{"compound": "BN", "space_group": "Amm2, no. 38", "method": "DFT-r2SCAN", "mean atomic volume [Å^3/atom]": 8, "observed": "BN (F-43m): volume = 5.91 Å³/atom (diffraction)"}
{"compound": "BaS2", "space_group": "C2/c", "method": "DFT-r2SCAN", "mean atomic volume [Å^3/atom]": 30, "observed": "volume = 29.04 Å³/atom (diffraction)"}